1. Br₅ClGaGeRb in P1: MACE-MPA-0 (machine-learned potential) E_form -1.1 eV/atom
2. Ge2HfN4 in R3m: PET-MAD-S 1.6 (machine-learned potential) E_form -0.5 eV/atom
3. Al in Cmcm: rev-vdW-DF2 average volume per atom 18 Å³ per atom; vs experiment: Al (Fm-3m): volume = 16.41 Å³/atom (diffraction)
4. Cd₅MgS₂Te₄ in P3m1, at 6 GPa: PBEsol (remark: without LO-TO splitting) top zone-centre optical mode 407 1/cm